Calculated properties

MoCrAs2 (Pmc2_1) was studied in GGA-PBEsol, where its volume equals 14.7 Å³/atom. Within r²SCAN, ZrNH (F-43m) is found to have a volume of 10.5 Å³/atom. Within r²SCAN, Ni4MoTa5Ru6 (Fmm2) is found to have a volume of 14.3 Å³/atom. Within DFT-LDA, TiZrO4 (Pmc2_1) is found to have a volume of 12.4 Å³/atom. In the lab, AlRu (Pm-3m) shows a volume of 13.39 Å³/atom (diffraction). Within GGA-PBEsol, B2 AlRu (Pm-3m) is found to have a volume of 13.2 Å³/atom. Pd20Zn3Cd (I4/mmm) was studied in MACE-MPA-0 (machine-learned potential), where its volume equals 15.4 Å³/atom. Within r²SCAN, Ti2Ag3AuGa2 (P4mm) is found to have a volume of 16.9 Å³/atom. NiCoTa2Ti4 (P4/mmm) was studied in GGA-PBEsol, where its volume equals 14.9 Å³/atom. CdPb4Te3S2 (Imm2) was studied in r²SCAN, where its volume equals 30.3 Å³/atom. Hg4CdSSe4 (I-4m2) was studied in PET-OMat-S (machine-learned potential), where its volume equals 29.9 Å³/atom. Al4AgCo2 (R-3m) was studied in MACE-MPA-0 (machine-learned potential), where its volume equals 14.0 Å³/atom. Within rev-vdW-DF2, Bi4Se7S (Cm) is found to have a volume of 27.3 Å³/atom. Within DFT-LDA, TlLi2AsS4 (I-42m) is found to have a volume of 20.8 Å³/atom. CaSrBa2O4 (P4/mmm) was studied in rSCAN, where its volume equals 18.7 Å³/atom. Measurements on Al2ZnSe4 (I-4) find a volume of 23.58 Å³/atom (diffraction). Within r²SCAN, Al2ZnSe4 (Fd-3m) is found to have a volume of 21.2 Å³/atom. Within Stillinger-Weber (force field), Hg3Zn3Cd2S2Te6 (C2) is found to have a volume of 29.3 Å³/atom. Na3LiCa4Tl4Sn4 (P-43m) was studied in r²SCAN, where its volume equals 27.2 Å³/atom. Within GGA-PBEsol, CrLaCl2F4 (I4/mmm) is found to have a volume of 22.4 Å³/atom. KNaPdS2 (Cmc21) was studied in PET-OMAD-S (machine-learned potential), where its volume equals 21.9 Å³/atom. BaMgO2 (P4/nmm) was studied in HSE, where its volume equals 15.0 Å³/atom. Within r²SCAN, Zn2HgCd2S5 (Cm) is found to have a volume of 23.0 Å³/atom. AgBaF6 (C2/m) was studied in SevenNet-l3i5 (machine-learned potential) (remark: doubtful), where its volume equals 15.5 Å³/atom. Zn4AuPd3Sr4 (Pm) was studied in GGA-PBEsol, where its volume equals 21.8 Å³/atom. Within r²SCAN, AcLa2O4Br (P4/mmm) is found to have a volume of 20.8 Å³/atom. ZnPdLa (Pnma) was studied in GGA-PBEsol, where its volume equals 20.7 Å³/atom. NbTiSi4 (F222) was studied in GGA-PBEsol, where its volume equals 14.1 Å³/atom. SnGeSi2O8 (P1) was studied in MACE-MPA-0+D3(BJ) (machine-learned potential), where its volume equals 15.8 Å³/atom. Within GGA-PBEsol, Nb2TaSi2 (P4/mbm) is found to have a volume of 15.5 Å³/atom. In experiments on Li (R-3m), the volume is 21.06 Å³/atom (20 K, diffraction). Within r²SCAN, 9R Li (R-3m) is found to have a volume of 20.4 Å³/atom. CaMgO4 (P21/c) was studied in HSE, where its volume equals 11.1 Å³/atom. Within SG4, NiCu5Sb2 (I4/mmm) is found to have a volume of 13.8 Å³/atom. Within r²SCAN, GaIn4AsSb4 (Imm2) is found to have a volume of 32.5 Å³/atom.